Calculated properties

| crystal | symmetry | system | method | remark | result | measured |
|---|---|---|---|---|---|---|
| In4GaAlN6 | Cm | -3.6% [100] uniaxial strain | GFN1-xTB (tight binding) | - | energy relative to the unstrained cell 6.226 meV/atom; uniaxial stress, positive in tension -3.509 GPa | - |
| rutile WO2 | P42/mnm | - | DFT (PBEsol) | doubtful | volume 10.9 Å³ per atom | WO2 (P21/c): volume = 11.09 Å³/atom (diffraction) |
| smithsonite (ZnCO3) | - | - | PBE0@PBE | - | calculated smallest direct gap 7.743 eV | - |
| H2HgSnO4 | Pmc21 | biaxially strained by +1% in the (001) plane | r2SCAN meta-GGA | - | volume 11.2 Å³ per atom | - |
| Pb3SSeTe | I4mm | - | PET-OMat-S (machine-learned potential) | - | energy of formation -0.48 eV per atom | - |
| Fe5AgF12 | Cmmm | - | PBE+U | - | net moment 0.28 μB per atom | - |
| PbAlSiH | P3m1 | - | rVV10 | without LO-TO splitting | top optical phonon 1344 cm⁻¹ | - |
| AlIn | Fd-3m | - | r²SCAN+rVV10 | doubtful: it includes the strain energy of another functional's geometry | energy relative to the P4/mmm order 9.838 meV/atom | - |
| RuCuNi | I4mm | - | WC | - | density of states within about 0.2 eV of the Fermi level 1.224 states/eV per atom; mean Fermi velocity 2.844 10⁵ m/s | - |
| WMoP2I2 | Pmc21 | biaxially strained by -3% in the (010) plane | r2SCAN meta-GGA | - | density of states within about 0.4 eV of the Fermi level 0.561 states/eV per atom | - |
| MgZrF6 | Fm-3m | - | DFT (PBE) | - | static permittivity 5.6 | - |
| ZrMoIr2Si2 | Pmc21 | at 2 GPa | DFT (PBEsol) | - | volume 14.7 Å³ per atom | - |
| ZrTiS4 | P-4m2 | - | DFT-LDA | - | volume 18.4 Å³ per atom | - |
| PdPtSn2 | Pmn21 | +1.5% shear, axes [010] and [100] | DFT (PBEsol) | - | mean distance to the nearest neighbour 2.659 Å; shortest distance from Pd to its first shell of neighbours 2.654 Å; longest distance from Pd to its first shell of neighbours 3.157 Å | - |
| CsRbPtI6 | F-43m | biaxially strained by -1.6% in the (111) plane | DFT (PBEsol) | doubtful: the gap is so narrow that the bands may be inverted | mean electron mass 0.29 electron masses | - |
| monoclinic ZrO2 | - | biaxially strained by -1% in the (001) plane | DFT (PBE) | - | mean electron mass 1.39 electron masses | - |
| NbMoPt2 | Pmm2 | - | DFT (PBEsol) | - | volume 15.3 Å³ per atom | - |
| ScInN2 | P-3m1 | -2.4% uniaxial strain along [0001] | DFT (PBE) | without LO-TO splitting | top optical phonon 613 cm⁻¹ | - |
| In8As5Sb3 | Pmm2 | ordering with Pmm2 symmetry, 54% of pairs unlike | PET-OMat-S (machine-learned potential) | - | transverse speed of sound in a polycrystal 2.000 km/s; elastic Debye temperature 208.8 K | - |
| TiZrO4 | P-4m2 | - | PBE+U | - | volume 10.9 Å³ per atom | - |
| cubic CsPbF3 | Pm-3m | - | HSEsol | - | calculated smallest direct gap 3.293 eV | - |
| MgCdZn2S4 | P3m1 | -0.5% biaxial strain in the (0001) plane | DFT-LDA | - | calculated smallest direct gap 1.629 eV | - |
| CaTi2GeO6 | Fm-3m | at 6 GPa | DFT (PBEsol) | without LO-TO splitting | top optical phonon 923 cm⁻¹ | - |
| BaSrHf2O6 | Fm-3m | - | DFT (PBE) | doubtful: it includes the strain energy of another functional's geometry | energy relative to the P4/mmm order with 33% unlike pairs 4.036 meV/atom | - |